At the DFT-PBEsol level, the (100) surface of NbW2Mo4 [I4mm] (6.3 Å film) (remark: doubtful: the cells may differ in a second way, such as a distortion that only some of them made, so their differences needn't come from the stated change) shows a surface energy of 3.76 J m⁻².

According to DFT-r2SCAN, Al2O9SnSr3 [P-3m1] has a density of states within about 0.4 eV of the Fermi energy of 0.569 states/eV per atom.

According to HISS+SOC, a (311) film of AuAl2 (about 13 Å thick, with Sn for the outermost Al) has a calculated bandgap energy of 0.00 eV.

According to DFT-PBEsol, the (11-20) surface of Co3Ni2 [R-3m] (3.7 Å film) has a calculated bandgap energy of 0.00 eV.

At the r²SCAN+rVV10 level, V_Si[0] (site 5 of 7) in GeSi13 [Imm2] (cell size N_atoms = 70) shows a calculated energy separation between the highest filled and lowest empty states of 0.000 eV.

According to sX-LDA, a (110) thin film of AgBSe2 (around 8 Å in thickness, indices relative to the ordered structure's axes, outermost Se exchanged for Te) has an E_vac − E_CBM of 3.92 eV.

According to DFT-r2SCAN, Cr5V [Cmmm] has a cell length a of 4.032 Å, a lattice parameter b of 12.09 Å and a unit-cell parameter c of 2.851 Å.

According to AM05, MnMoNb2V4 [Cmmm] has a density of states within about 0.4 eV of the Fermi energy of 1.043 states/eV per atom.

According to DFT-HSE06, the (010) Ca2InIr2Sn3 surface [Cm] (film 4.3 angstroms in thickness) has a work function of 3.58 eV.

At the DFT-PBEsol level, the (001) lacunar spinel GeSe8V4 surface [F-43m] (film 5.0 angstroms in thickness) shows a density of states within about 0.2 eV of the Fermi energy of 0.579 states/eV per atom, a spin polarization around the Fermi energy of 18.26 % and a largest local magnetic moment (spin contribution) of 0.852 μB.

According to DFT-PBEsol, Ag4In4Se5S3 [P1] has a volume per atom of 25.9 Å³ per atom.

At the DFT-HSE06 level, the (10-10) AuBi2Sb surface [R-3m] (film 5.0 angstroms in thickness) shows a calculated bandgap energy of 0.00 eV.

At the r²SCAN+D3(BJ) level, a two-dimensional (2D) nanosheet of Mo3S4Se4Ta [Pm] (2L) shows a ⟨d_NN⟩ of 2.447 Å, a thickness between the outermost atoms of 9.770 Å and an average layer-to-layer distance of 6.295 Å.

According to DFT-PBEsol, Cd_Cu in Ba3Cu2O5S2Sc2 [I4/mmm] (1-in-4 replacement) (remark: doubtful: the moment doesn't fit the electron count, so bands are partly filled on this k-mesh) has a net spin magnetisation per cell of 0.749 μB and a largest local magnetic moment (spin contribution) of 0.138 μB.

According to DFT-r2SCAN, Ba5InPt2 [Fmmm] has a cell length a of 12.21 Å, a lattice parameter b of 12.21 Å and a unit-cell parameter c of 16.13 Å.

At the DD-r²SCANH level, Br_Si in hexagonal CrSi2 (1-in-18 replacement) (remark: doubtful: the moment doesn't fit the electron count, so bands are partly filled on this k-mesh) shows a calculated energy separation between the highest filled and lowest empty states of 0.000 eV, a net spin magnetisation per cell of 1.5 μB and a largest local magnetic moment (spin contribution) of 0.919 μB.

According to HSEsol, the (11-20) B4YZr surface [P6/mmm] (film 6.4 angstroms in thickness) has a work function of 3.54 eV.

At the r²SCAN+rVV10+SOC level, V_W[0] (site 3 of 3) in S5Se3TaW3 [P3m1] (cell size N_atoms = 36) shows a density of states within about 0.4 eV of the Fermi energy of 0.331 states/eV per atom.

At the DFT-PBEsol level, Os_Fe (site 3 of 6) in ordered Fe3Ga0.2Al0.8 [P4/mmm] (dopant: Os, 6.67%) shows a density of states within about 0.4 eV of the Fermi energy of 0.770 states/eV per atom, a spin polarization around the Fermi energy of -25.98 %, a net spin magnetisation per cell of 32.1 μB and a largest local magnetic moment (spin contribution) of 2.359 μB.

At the DFT-HSE06 level, As_Ti in LiNbO3-type MgO3Ti [R3c] (1-in-8 replacement) (remark: doubtful: it includes the strain energy of another functional's geometry) shows a substitutional energy of 7.29 eV.

At the MACE-MPA-0 (machine-learned potential) level, Pt2S4Te2V [C2/m] (remark: doubtful: it includes the strain energy of another functional's geometry) shows a formation energy of -0.35 eV atom⁻¹.

According to DFT-HSE06, Ag_In in Ca2InZn3 [Cm] (1-in-4 replacement) has a density of states within about 0.4 eV of the Fermi energy of 0.416 states/eV per atom.

At the DFT-HSE06 level, C substituting for N (site 2 of 4) in Ga2Al5N7 [Imm2] (14.3% C) shows a calculated widest gap in the density of states around E_F of 1.402 eV and a calculated energy separation between the highest filled and lowest empty states of 0.000 eV.

According to DFT-HSE06, Zr_Ta in Al4Co2TaTi [P4mm] (1-in-4 replacement) has a substitutional energy of -0.39 eV.

According to vdW-DF3-opt1, MgPdRhSc [F-43m] (remark: doubtful: it includes the strain energy of another functional's geometry) has a formation energy of -0.85 eV atom⁻¹.

According to DFT (LDA), the (11-20) Cd2KNaSb2 surface [P-3m1] (film 4.8 angstroms in thickness) has an E_vac − E_CBM of 3.19 eV.

At the DFT-r2SCAN level, the (110) MnMoNbTa surface [F-43m] (film 11.0 angstroms in thickness) shows a ⟨d_NN⟩ of 2.675 Å, a height difference between the highest and lowest nuclei in the film of 8.925 Å and a shortest nearest-neighbor distance of 2.617 Å.

At the DFT-HSE06 level, Ba2CaS3 [Immm] shows a cell length a of 4.338 Å, a lattice parameter b of 6.236 Å, a unit-cell parameter c of 13.15 Å, a crystal density of 3.837 g/cm^3, a ⟨d_NN⟩ of 3.014 Å and a shortest nearest-neighbor distance of 2.937 Å.

At the DFT-r2SCAN level, CrN5Nb4 [I4/m] (remark: without LO-TO splitting) shows a highest optical phonon frequency at Γ of 619 1/cm.

At the PBEsol+D3 level, As_Se (3-fold site) in γ-GeSe4Sr2 (1-in-16 replacement) (remark: doubtful) shows a calculated widest gap in the density of states around E_F of 1.097 eV. In experiments on undoped GeSe4Sr2 (Ama2), the band gap is 2.0 eV (optical).

At the DFT-HSE06 level, the (010) Br5P surface [Pbcm] (film 8.8 angstroms in thickness) shows a calculated bandgap energy of 2.74 eV.

According to v2-sregTM, AcO6OsRb2 [Fm-3m] has a density of states within about 0.4 eV of the Fermi energy of 0.494 states/eV per atom.